First-principles data

Crystal; Symmetry; System; experiment; Method; Remark; Calculated E_g^dir [eV]
alpha-germanium nitride; -; +1% biaxial strain in the (0001) plane; -; WC; -; 2.313
baddeleyite titanium dioxide; -; -; TiO2 (anatase, I41/amd): smallest direct gap 3.5 eV; HSE06 hybrid DFT; -; 3.839
AlN; F-43m; +1.6% biaxial strain in the (001) plane, other dimensions held; AlN (F-43m): smallest direct gap 5.93 eV (film, spectroscopic ellipsometry); r2SCAN meta-GGA; -; 4.505
S3SeW2; -; atomically thin sheet, -0.5% uniaxial strain in its plane, at right angles to a shortest lattice vector; -; HSE06 hybrid DFT; -; 2.478
monoclinic AuBiO7P2; C2; -; -; PBE0@PBE; -; 5.277
orthorhombic ZrO2 (zirconium dioxide); Pbca; -; ZrO2 (monoclinic, P21/c): smallest direct gap 5.3 eV (electron energy loss spectroscopy); DFT (PBE); -; 3.920
InScO3; P3m1; -; -; GW (G0W0 from PBE); -; 3.384
orthorhombic Cd3Mg5S8; P222; -1% uniaxial strain along [100]; -; HSE06@PBE; -; 3.428
orthorhombic AsBrPbSr; Pmm2; -; -; GLLB-SC; -; 2.005
trigonal CdO6Zn5; P3m1; -; -; HSE06@PBE; -; 1.709
rhombohedral SiC (silicon carbide); R-3m; -; SiC (3C, F-43m): smallest direct gap 6.0 eV (298 K); HSE06@PBE; -; 2.670
tetragonal GaN3Sc2; I4/mmm; -; -; HSE06 hybrid DFT; -; 1.554
trigonal HfO8Sn2Ti; P3m1; -; -; DFT (PBEsol); -; 3.739
rhombohedral BeF6Pd; R-3; -3.6% biaxial strain in the (0001) plane, other dimensions held; -; r2SCAN meta-GGA; -; 1.990
trigonal CdS4Zn3; P3m1; -; Cd0.25Zn0.75S (alloy, P63mc): band gap 3.2 eV (film, optical absorption); GW (G0W0 from PBE); -; 2.704
cubic O6Pb2SnTi; Fm-3m; -; -; LDA (VWN); -; 2.594
cubic RbGeI3 (rubidium germanium iodide); Pm-3m; at 0.5 GPa; -; DFT-LDA; doubtful: the gap is so narrow that the bands may be crossed or inverted; 0.054
monoclinic In2N7Sc5; C2/m; -; -; optB88-vdW; -; 1.005
orthorhombic AlN4Sc3; Cmmm; -; -; DFT-LDA; doubtful: the gap is so narrow that the bands may be crossed or inverted; 0.055
monoclinic Mo4S3Se5; Cm; +1% uniaxial strain along [010], other dimensions held; -; rev-vdW-DF2; -; 1.386
trigonal Al8S2Se3Te3; P3m1; -; -; HSE06@PBE; -; 1.922
Ag2BiGaO4; P-3m1; -; -; r2SCAN meta-GGA; -; 1.991
AlGaAsP; Pmm2; -; -; DFT (PBE); -; 1.493
orthorhombic Mo3S8W; Imm2; -; -; HSE03; -; 1.869